Calculated properties

RPA@r²SCAN gives In2Se5 (I4/m) an energy of formation of -0.40 eV per atom.

r²SCAN+D3(BJ)-ATM gives monoclinic SOBr2 (P2_1/m) an energy of formation of -0.60 eV per atom.

HLE17 predicts that tetragonal Sc4RuIr3 (I4/mmm) has a density of states within about 0.2 eV of the Fermi level of 0.347 states/eV per atom.

DFT-r2SCAN predicts that Lu2C3N6 (C2/m) (remark: without LO-TO splitting) has a top optical phonon of 2113 cm⁻¹. In the lab, Lu2C3N6 (R-3c) shows a highest zone-centre phonon of 2080 cm⁻¹ (infrared).